Calculated properties

Calculations on vacancy-ordered double perovskite Cs2TeBr6 (Fm-3m) (+1.5% uniaxial strain along [001], other dimensions held) with r2SCAN0 yield a calculated minimum vertical band gap of 3.825 eV. With BLYP, we obtain for In2CN2O2 (P63/mmc) a calculated minimum vertical band gap of 2.068 eV. Calculations on MgGaSiN3 (Cc) (+1% biaxial strain in the (001) plane) with HSE06 yield a calculated minimum vertical band gap of 4.935 eV, a hole effective mass (harmonic mean over directions) of 1.230 m_e, an E(ε) − E(0) of 2.722 meV atom⁻¹ and a half-trace of the in-plane stress tensor (compression negative) of 4.065 GPa. Calculations on CsRb2AsO4 (I-42m) (constrained to the CsK2AsO4 lattice) with r2SCANh yield a calculated minimum vertical band gap of 5.159 eV. With r2SCANh, we obtain for CIN (Pmmn) a calculated minimum vertical band gap of 5.287 eV. Calculations on Si6H18F2N2Pd (C2/m) with r2SCANh yield a calculated minimum vertical band gap of 3.636 eV. With PBEsol, we obtain for Lu2S3 (Fddd) a calculated minimum vertical band gap of 1.434 eV. With evGW0@r2SCAN, we obtain for Bi3GaS3Te3 (Pm) (+2.4% biaxial strain in the (001) plane) a calculated minimum vertical band gap of 1.247 eV and a median optical excitation energy of 3.551 eV. Calculations on C28H24N2O4S4 (P-1) (at 2 GPa) with HLE16 yield a calculated minimum vertical band gap of 1.200 eV. With SCAN, we obtain for Ba2Bi2O5 (P21/c) (at 4.5 GPa) a calculated minimum vertical band gap of 2.173 eV. With HSE06, we obtain for AgLaSe2 (R-3m) a calculated minimum vertical band gap of 2.892 eV. With HSE06, we obtain for InBiSe2 (R3m) (uniaxially strained by +1.5% along [1-100]) a calculated minimum vertical band gap of 0.605 eV and a hole effective mass (harmonic mean over directions) of 0.244 m_e. Calculations on monoclinic Ag2CO3 (under uniaxial strain of +1.5% in the [100] direction, other dimensions fixed) with r2SCAN yield a calculated minimum vertical band gap of 1.531 eV. With HSE06+D3, we obtain for Sb4TeSe3Cl4 (P3m1) (constrained to the Sb4TeSe3Br4 lattice) a calculated minimum vertical band gap of 1.791 eV and a hole effective mass (harmonic mean over directions) of 1.151 m_e. With HSE12s, we obtain for HfPtS2Se2 (Cm) a calculated minimum vertical band gap of 1.472 eV. With DD-RSH-CAM, we obtain for Li3BiO4 (I-43m) a calculated minimum vertical band gap of 4.496 eV. Calculations on α-GeSe (Pnma) (uniaxially strained by -1.5% along [010]) with r2SCAN+rVV10 yield a calculated minimum vertical band gap of 0.911 eV. Experimentally, unstrained GeSe (orthorhombic layered, Pnma) has a smallest direct gap of 1.21 eV (300 K, photoreflectance). Calculations on Fe4Si3Ge5 (C2) with HISS yield a calculated minimum vertical band gap of 0.984 eV. With HSEsol, we obtain for AgZnGaSe3 (Cm) (uniaxially strained by +1.5% along [010]) a calculated minimum vertical band gap of 0.986 eV. With r2SCAN, we obtain for stannite Cu2ZnGeSe4 (I-42m) (remark: doubtful: the gap is so narrow that the bands may be crossed or inverted) a calculated minimum vertical band gap of 0.089 eV. In the lab, Cu2ZnGeSe4 (I-4) shows a band gap of 1.38 eV (powder, diffuse reflectance). With GW (G₀W₀@r2SCAN), we obtain for Sr3GeO (Pnma) (uniaxially strained by -1.2% along [010]) (remark: doubtful: the k-mesh, or the interpolation on it, may be too coarse) a calculated minimum vertical band gap of 0.946 eV. Calculations on HfO3 (Cmcm) with HSE06+D3(BJ) yield a calculated minimum vertical band gap of 5.534 eV and a median optical excitation energy of 11.97 eV. Calculations on La2CuP2O (C2/m) with r2SCAN (remark: doubtful: the gap is so narrow that the bands may be crossed or inverted) yield a calculated minimum vertical band gap of 0.203 eV. Calculations on InGaSSe (Pmn21) (-1% biaxial strain in the (001) plane) with GW (G₀W₀@PBEsol) yield a calculated minimum vertical band gap of 2.373 eV. With LDA, we obtain for InGaAl3Sb5 (Cm) (under biaxial strain of -0.8% in the (001) plane) a calculated minimum vertical band gap of 0.511 eV. Calculations on Sr2Ca2P2Se (I4/mmm) (at a pressure of 1 GPa) with PBEsol0 yield a calculated minimum vertical band gap of 1.795 eV. Calculations on Sr4Zr4O11 (Amm2) with HSE06 yield a calculated minimum vertical band gap of 1.236 eV. With HSE06, we obtain for Li2AgAsI6 (R-3) (at a pressure of 2 GPa) a calculated minimum vertical band gap of 2.774 eV and a hole effective mass (harmonic mean over directions) of 0.541 m_e. Calculations on C6H4BrNO (P21/c) (at a pressure of 4 GPa) with rVV10 yield a calculated minimum vertical band gap of 2.364 eV. With DD-RSH-CAM, we obtain for Cs2MgBr2Cl2 (I4/mmm) a calculated minimum vertical band gap of 7.430 eV. Calculations on Cl (Cmce) (+2.25% uniaxial strain along [100], other dimensions held) with GW (G₀W₀@HSE06) yield a calculated minimum vertical band gap of 7.063 eV. Calculations on Sr3CaS4 (P4/mmm) with GW (G₀W₀@r2SCAN) yield a calculated minimum vertical band gap of 4.232 eV.